Calculated properties

At the PBE level, the (010) surface of MnCoP (Pnma) (6.9 Å film) shows a work function Φ of 4.54 eV.

At the revPBE level, a (001)-oriented surface of MnP-type NiSi (#62) (film thickness 11.0 Å) (remark: doubtful: it includes the strain energy of another functional's geometry) shows a surface energy σ of 1.74 J/m^2.

According to PBEsol, a (010)-oriented surface of TiO2 (#62) (film thickness 5.6 Å) has a valence band maximum below the vacuum level of 7.85 eV. As measured, TiO2 (anatase, I41/amd) has an ionisation energy of 7.3 eV (valence band maximum relative to vacuum).

According to SevenNet-0 (machine-learned potential), Al3Ga3As4Sb2 (#8) has a formation enthalpy of -0.33 eV per atom.

According to PBE+D3, a (110)-oriented surface of SiCO4 (#20) (film thickness 13.5 Å) (remark: doubtful: it includes the strain energy of another functional's geometry) has a surface energy σ of 0.22 J/m^2.

At the PBEsol+D3(BJ) level, GaAlAs2 (Pmc21) shows a computed Eg of 0.94 eV.

According to r2SCAN, a (110)-oriented surface of zinc blende TlBi (film thickness 14.5 Å) has a work function Φ of 4.30 eV.

According to r2SCAN, a substitutional C impurity at the N site (next to 3 Hf and 3 Ti) in HfTi3N4 (#166) (1 out of 16) has a substitution energy E_sub of 1.54 eV.

According to PBEsol, a neutral F monovacancy in PbAlS2F (#123) (30 atoms per supercell) has a mean radial shift ⟨Δr⟩ of the defect's first neighbours (negative if inward) of 0.202 Å and a largest atomic shift in the host crystal of 0.202 Å.

According to HSEsol, a (11-20)-oriented surface of MgZn3O4 (#160) (film thickness 8.1 Å) has a CBM depth below vacuum of 3.62 eV.

According to r2SCAN+rVV10, a (010)-oriented surface of TiSi (#65) (film thickness 16.8 Å) has a work function Φ of 3.63 eV.

At the PBEsol level, Sc3InAlN5 (#107) (remark: doubtful: the gap is so narrow that the bands may be inverted) shows a directionally averaged hole effective mass (harmonic mean) of 0.335 mₑ.

According to PBE, a (100) film of CsCNS (about 8 Å thick, with O for the outermost S) has a valence band maximum below the vacuum level of 5.27 eV.

According to PBE, Mg substituting for Ti (next to 10 Pd and 4 Ti) in Ti3Pd5 (P4/mmm) (1 in 12) has a DOS near EF (about ±0.4 eV) of 0.788 states/eV per atom.

At the BLYP level, a (110)-oriented surface of Fe2CoNi (#123) (film thickness 6.0 Å) shows a DOS near EF (about ±0.2 eV) of 0.918 states/eV per atom, a spin polarization near the Fermi level of -71.17 % and a maximum local spin moment of 2.870 μ_B.

According to rev-vdW-DF2, a substitutional Sb impurity at the Se site (site 3 of 3) in SnGe3SSe3 (#6) (x_Sb = 16.7%) has a lattice parameter a of 4.303 Å, a unit cell dimension b of 3.943 Å, a unit-cell edge length c of 11.46 Å, an average of the 3 shortest interatomic distances from the doping site of 2.888 Å and a per-atom volume change ΔV/V0 of 1.544 %.

According to PET-OMAD-S (machine-learned potential), B4AlSb2As3 (#44) has an atomic volume of 16.9 Å³ per atom.

According to PBE+D3(BJ), Bi2Te3 (#166) has an atomic volume of 33.4 Å³ per atom. Experiment gives it a volume of 33.87 Å³/atom (diffraction).

According to r2SCAN+D3(BJ)-ATM, a (100)-oriented surface of KNa2AsO4 (#121) (film thickness 11.5 Å) has a valence band maximum below the vacuum level of 6.57 eV.

At the r2SCAN level, HfZr2N3 (#71) (remark: doubtful: it includes the strain energy of another functional's geometry) shows a formation enthalpy of -1.93 eV per atom.

At the PBE level, a (100)-oriented surface of LaIrSi3 (#107) (film thickness 8.5 Å) shows a DOS near EF (about ±0.2 eV) of 0.468 states/eV per atom.

According to LDA, a substitutional I impurity at the Se site (site 1 of 4) in WMoSe2Te2 (#6) (x_I = 25%) (remark: doubtful: the average over energy may be far from the value at the Fermi level itself, and can even change the other way) has a DOS near EF (about ±0.4 eV) of 0.332 states/eV per atom.

According to PBE, a neutral Ir vacancy in IrMoO5 (Amm2) (28-atom cell) has a DOS near EF (about ±0.4 eV) of 0.272 states/eV per atom.

At the LAK level, a (001)-oriented surface of alpha-cristobalite GeO2 (#92) (film thickness 5.5 Å) (remark: doubtful: it includes the strain energy of another functional's geometry) shows a surface energy σ of 1.70 J/m^2.

At the r2SCAN level, a substitutional Al impurity at the Sn site in SnSi3 (#115) (1 out of 8) shows a computed largest eigenvalue gap in the neighborhood of the Fermi level of 0.366 eV and a computed E_gap (HOMO-LUMO) of 0.000 eV.

At the PET-OMat-S (machine-learned potential) level, a (100)-oriented surface of ZrTi5N6 (#12) (film thickness 6.5 Å) shows a surface energy σ of 1.30 J/m^2.

At the PBEsol level, Y2Re4Si2BC (#12) shows an atomic volume of 15.7 Å³ per atom.

At the PET-OMat-S (machine-learned potential) level, Cd6ZnHgSe8 (#1) shows a G_Hill of 16.14 GPa, a VRH Young's modulus of 43.29 GPa, a frequency of the highest optical mode at Γ in the computed cell of 188.8 cm⁻¹, a ΔH_mix relative to Cd3ZnSe4 (Pc) and Cd3HgSe4 (Pc) of -0.355 meV atom⁻¹, a Voigt-Reuss-Hill Poisson ratio ν_VRH of 0.341 and an isotropic aggregate VP of 3.461 km/s.

At the PBEsol level, a (11-20)-oriented surface of NaCrS2 (#164) (film thickness 5.3 Å) shows a surface energy σ of 0.85 J/m^2.

At the r2SCAN level, a (010) surface slab of Ba2GeSi (film thickness ~8 Å, plane indexed on the ordered lattice) shows a DOS near EF (about ±0.2 eV) of 0.756 states/eV per atom.

At the HSE06@PBE level, HfGeSi2N4O2 (#1) shows a computed Eg of 5.11 eV.

At the PBEsol level, InAlCTe (#160) shows a lattice parameter a of 3.580 Å, a unit-cell edge length c of 21.80 Å, a mass per unit volume of 5.795 g/cm³, a mean distance to the closest neighbouring atom of 2.296 Å and a smallest interatomic separation of 2.079 Å.